Computed values

According to r2SCAN, Cd2Hf5N4 (space group P63/mmc) has a volume of 14.3 Å3/atom. At the r2SCAN level, RbAgHfTe2S (space group P21/m) (elements: metals) (remark: another defect is cheaper) shows a lowest antisite pair formation energy of 1.73 eV. At the HSEsol level, La15AuO24 (space group I4/m) shows a volume of 16.5 Å3/atom. At the r²SCAN+U level, Ni4Al2Ti9O25 (space group P21) shows a maximum local moment m_max of 1.67 Bohr magnetons, a Js of 0.00 T and a min(E_non-FM) − EFM of -2 meV per magnetic atom. At the HSE06 level, Sr3In8SiI32 (space group C2/m) shows a theoretical energy gap of 2.07 eV. According to r2SCAN, BaLu2O4 (space group Cmcm) has a theoretical density of 8.66 g/cm3, an energy above the lowest-energy combination of other phases of 45 meV atom⁻¹ and a cohesion energy of 6.64 eV per atom. At the r²SCAN+rVV10 level, double perovskite Cs2NaLuCl6 shows a formation energy from the elements of -2.52 eV per atom. Experiment gives it a formation enthalpy of -2390 kJ/mol (ideal cryolite (elpasolite), cubic, single crystal, 298 K, solution calorimetry with thermochemical cycle). At the r2SCAN level, La2Th2CN3 (space group Pmmm) shows a net magnetization of 0.00 μB/atom.